Formula & Symmetry & System & Theory & Remark & Result & experiment \\
\hline
SnSiO4 & F-43m & - & SevenNet-l3i5 (machine-learned potential) & - & average volume per atom 22.8 Å³ per atom & - \\
MnFePd6 & Fm-3m & -1.5% biaxial strain in the (001) plane & r²SCAN & doubtful & spin polarization around the Fermi energy -39.48 % & - \\
BiAsS3 & - & sheet & TPSS & - & E_vac − E_CBM 4.40 eV & - \\
21R-silicon carbide & - & - & PET-OMat-S (machine-learned potential) & - & E_f -0.26 eV atom⁻¹ & SiC (phase not stated): formation enthalpy -65.3 kJ/mol (298 K, marked uncertain) \\
fluorite hafnium oxide & - & - & PW91 & - & calculated band gap 3.79 eV & HfO2 (phase not stated): band gap 5.65 eV (indirect) \\
GeSc2Te4 & - & sheet & optB88-vdW & doubtful & E_vac − EF 5.04 eV & - \\
tetragonal MnO2 (manganese dioxide) & P42nm, no. 102 & at 8 GPa & r²SCAN & - & directional harmonic mean hole mass ⟨1/mh*⟩⁻¹ 1.673 mₑ; maximum atom-resolved spin moment 2.353 μ_B & MnO2 (P42/mnm) at ambient pressure: ordered moment 2.34 μB (for Mn) \\
tetragonal TiNiAl2 & I4/mmm, no. 139 & +4.5% uniaxial strain along [001] & r²SCAN & - & magnetic moment 0.46 μ_B/atom & - \\
FeTe (iron telluride) & - & 2D sheet, on the lattice of FeSe & HSE & - & calculated band gap 0.00 eV & - \\
Lu3Ni11B4 & P6/mmm & - & GGA-PBE & - & unit-cell edge length a 4.905 angstrom; lattice constant c 10.06 angstrom & - \\
trigonal PtReS2Se2 & P3m1, no. 156 & - & rSCAN & - & density of states within about 0.2 eV of the Fermi energy 0.781 states/eV per atom & - \\
orthorhombic Ta2AlGe & Immm, no. 71 & - & GGA-PBE & - & density of states within about 0.2 eV of the Fermi energy 0.482 states/eV per atom; ⟨vF⟩ 5.237 10⁵ m/s & - \\